First-principles data

Compound	Symmetry	experimental value	Method	Volume [Å^3/atom]
hexagonal titanium diboride	-	volume 8.59 Å³/atom (diffraction)	vdW-DF-cx	8.5
CsSbS₂	#14	volume 32.64 Å³/atom (diffraction)	r2SCAN+D4	32.8
lakargiite (calcium zirconate)	-	volume 12.87 Å³/atom (diffraction)	PBE+D3	12.9
stibiocolumbite (NbSbO₄)	-	volume 13.47 Å³/atom (diffraction)	revPBE	14.8
rubidium hexafluorozirconate	#164	volume 17.60 Å³/atom (diffraction)	vdW-DF-cx	17.6
full-Heusler SnTiNi₂	-	volume 14.11 Å³/atom (diffraction)	PET-OMATPES (a learned potential that was trained on r2SCAN), at its own relaxed structure and not DFT's	14.0
sphene (calcium titanium silicate)	#15	volume 11.43 Å³/atom (diffraction)	LAK	11.7
V₂NaO₄	#15	volume 11.58 Å³/atom (293 K, diffraction)	rev-vdW-DF2	11.2
MnSn2	I4/mcm	volume 20.13 Å³/atom (diffraction)	BLYP	22.4
yellow-phase cesium lead iodide	-	volume 44.39 Å³/atom (293 K, diffraction)	revPBE+D3	44.9
K₄Si₂₃ clathrate	-	volume 20.24 Å³/atom (diffraction)	r2SCAN0	19.9
thulium phosphate	#141	volume 11.62 Å³/atom (diffraction)	revPBE+D3	11.6
titanite-type CaSi2O5	C2/c	volume 10.00 Å³/atom (diffraction)	optB86b-vdW	10.2
face-centered cubic lead	-	volume 30.33 Å³/atom (diffraction)	RPBE	33.3
KH	Fm-3m	volume 23.15 Å³/atom (diffraction)	HSE06	22.9
Heusler Rh2MnSn	Fm-3m	volume 15.27 Å³/atom (diffraction)	r2SCAN+D3	15.1
Heusler GaHfNi₂	-	volume 13.81 Å³/atom (diffraction)	PBEsol	13.5
cuprostibite (dicopper antimonide)	-	volume 16.28 Å³/atom (diffraction)	r2SCAN+rVV10	15.9
In₂Li₂SiS₆	#9	volume 21.87 Å³/atom (296 K, diffraction)	revPBE+D3	20.6
Fe₄O₅	#63	volume 9.94 Å³/atom (diffraction)	BEEF-vdW	10.1
filled skutterudite Ru₄LaSb₁₂	-	-	optB86b-vdW	24.0
Heusler Ni2MnSn	Fm-3m	volume 13.85 Å³/atom (diffraction)	AM05	13.2
cubic gallium nitride	-	GaN (P63mc): volume 11.52 Å³/atom (diffraction)	vdW-DF2	12.5
SrB6	Pm-3m	-	LAK	10.6